Simulation summary

LaCu4Au8 in I4/mmm, no. 139 by r2SCAN => maximum ρλ over the transport axes 21.4 ×10⁻¹⁶ Ω m²
Y6MnGa2 in P-62m, no. 189 by r2SCAN => volume scaling exponent of the magnetic moment 0.34, bulk modulus B 53.9 GPa
BaMgCrF7 in P21/c, no. 14 by r2SCAN+U shifted to the HSE06 gap => optical absorption edge at 1 μm⁻¹ (direct transitions only) 6.01 eV, calculated absorption onset energy minus bandgap 0.13 eV, optical absorption edge at 10 μm⁻¹ (direct transitions only) 8.64 eV, coefficient of direct absorption for 589 nm light 0.00 per μm, photovoltaic efficiency limit of a 0.5 μm film from direct optical transitions 0.0 %
Cu3Au8Al2 in Cmmm, no. 65 by r2SCAN => occupation n_3d per Cu atom 9.8, EF-referenced center of mass of the occupied Cu 3d partial DOS -2.51 eV, occupation n_5d per Au atom 9.7, EF-referenced center of mass of the occupied Au 5d partial DOS -4.83 eV, occupation n_3p per Al atom 2.5, EF-referenced center of mass of the occupied Al 3p partial DOS -4.27 eV
TaNbRhAu in P4mm, no. 99 by r2SCAN => shortest Ta–Rh distance 2.64 Å, shortest Nb–Au distance 2.77 Å
Li2MnV(PO4)2F2 in P-1, no. 2 by r2SCAN+U => occupation n_2p per O atom 5.1, DOS-weighted average of E − E_VBM over occupied O 2p states -4.46 eV, occupation n_2p per F atom 5.7, DOS-weighted average of E − E_VBM over occupied F 2p states -5.38 eV
Nd2Fe15Co2 in R-3m, no. 166 by r2SCAN => electric field gradient Vzz at Co -0.83 ×10²¹ V/m², EFG asymmetry parameter η at the Co site 0.00, Co quadrupolar coupling constant CQ (absolute value) 8.47 MHz, highest nuclear quadrupole resonance frequency of cobalt 1.82 MHz
Ba3Ca2Ag4 in C2/m, no. 12 by r2SCAN => magnetic moment per atom 0.06 μ_B/atom
CaCuAuSi2 in I-4m2 by r2SCAN => ΔHf -0.48 eV atom⁻¹
Ca2Mg17 in R-3m, no. 166 by r2SCAN => density of states at the Fermi energy 0.44 per eV per atom
Ti2AgGa3 in Imm2, no. 44 by r2SCAN => interband imaginary permittivity ε″ at 0.5 eV 53, interband imaginary permittivity ε″ at 0.75 eV 47, interband imaginary permittivity ε″ at 1 eV 35, interband imaginary permittivity ε″ at 1.25 eV 27, interband imaginary permittivity ε″ at 1.5 eV 21, interband imaginary permittivity ε″ at 2 eV 17
RbCo2F6 in C2/m, no. 12 by r2SCAN+U => energy above the convex hull 47 meV/atom, ρ 3.57 g/cm^3
LaCoCuAl5 in Imm2, no. 44 by r2SCAN => B0 98 GPa
Rb2TcF6 in P-3m1 by r2SCAN => shortest Tc–F distance 1.94 Å, shortest Rb–F distance 2.93 Å
RbBa2Cr2F11 in I4/mmm, no. 139 by r2SCAN+U => electric field gradient Vzz at Rb -2.47 ×10²¹ V/m², EFG asymmetry parameter η at the Rb site 0.00, Rb quadrupolar coupling constant CQ (absolute value) 7.97 MHz, highest nuclear quadrupole resonance frequency of rubidium 3.99 MHz, electric field gradient Vzz at Ba -2.84 ×10²¹ V/m², EFG asymmetry parameter η at the Ba site 0.00
Fr2Te2Se3 in C2/m by r2SCAN+rVV10 => electric field gradient Vzz at Fr 16.0 ×10²¹ V/m², EFG asymmetry parameter η at the Fr site 0.67, electric field gradient Vzz at Te -90.9 ×10²¹ V/m², EFG asymmetry parameter η at the Te site 0.25
C16H17BrO4 in P21, no. 4 by r2SCAN+rVV10 => occupation n_4p per Br atom 5.0, DOS-weighted average of E − E_VBM over occupied Br 4p states -2.37 eV
Ca6Ag16P in Im-3m, no. 229 by r2SCAN => unscreened plasma frequency 3.10 eV, Fermi velocity vF (rms) 4.62 ×10⁵ m/s, product of electrical resistivity ρ and carrier mean free path λ 25.4 ×10⁻¹⁶ Ω m²
yavapaiite-type BaGe(PO4)2 by r2SCAN => valence-band separation Ev1 − Ev2 0.07 eV
ScMg3In in R3m, no. 160 by r2SCAN => interband imaginary permittivity ε″ at 3 eV 17, interband imaginary permittivity ε″ at 5 eV 3.3
Ba2PuPoO6 in C2/m, no. 12 by r2SCAN => effective mass of electrons 3.10 m0
CuInMo2O8 in C2/c, no. 15 by r2SCAN => hole effective mass at 4° from the normal to the bc plane 1.4 m0, hole effective mass at 4° from the c axis 5.1 m0, m*h,b 8.3 m0
SnB2O3F2 in P31m, no. 157 by r2SCAN => calculated band gap volume deformation potential -1.86 eV, calculated aV (lowest direct gap) -2.07 eV
AgMgRuF6 in P-31c, no. 163 by HSE06 => calculated band-gap energy 2.65 eV
Ca2MgCrN4 in Pmn21, no. 31 by r2SCAN => effective mass of electrons 3.70 m0
La2NiIr4Sn3 in P-4m2, no. 115 by r2SCAN => occupation n_5d per Ir atom 8.2, EF-referenced center of mass of the occupied Ir 5d partial DOS -2.58 eV, occupation n_5s per Sn atom 1.3, EF-referenced center of mass of the occupied Sn 5s partial DOS -8.24 eV, occupation n_5p per Sn atom 2.7, EF-referenced center of mass of the occupied Sn 5p partial DOS -3.57 eV
CuCrTiSe4 in Imma, no. 74 by r2SCAN => elastic constant C44 36.6 GPa, elastic constant C55 34.2 GPa, elastic constant C66 27.1 GPa
Aurivillius-phase barium bismuth tantalate in I4/mmm, no. 139 by r2SCAN => cell volume per atom 13.7 Å³ per atom; vs observed: volume = 14.09 Å³/atom (diffraction)
Pb5I2F8 in R3m by r2SCAN+rVV10 => effective mass of electrons 1.70 m0
YScCu4 in F-43m, no. 216 by r2SCAN => Cu–Cu nearest-neighbor distance 2.54 Å, shortest Sc–Cu distance 3.00 Å, shortest Y–Cu distance 3.00 Å
Tl2MnTi2Se6 in C2/m, no. 12 by r2SCAN+rVV10 => electron DOS effective mass 1.5 m0, effective density of states in the conduction band at room temperature 4.5e+19 cm⁻³, energy separation to the next conduction band of the same spin 0.02 eV, energy offset to the CBM of the other spin channel 0.09 eV, hole eff. mass 0.46 m0, density of states effective mass of holes 0.98 m0
PdPtAuZn in P4mm by r2SCAN => unscreened plasma energy of the conduction electrons 6.87 eV, lowest unscreened intraband plasma energy over electric-field directions 6.76 eV, negative of the ratio of the real to the imaginary part of the permittivity at 633 nm 0.34, absorptance averaged over the solar spectrum in the opaque limit 34 %, visible transmittance T_vis at a film thickness of 10 nm 27 %, spectral extent of optical hyperbolicity 0.00 eV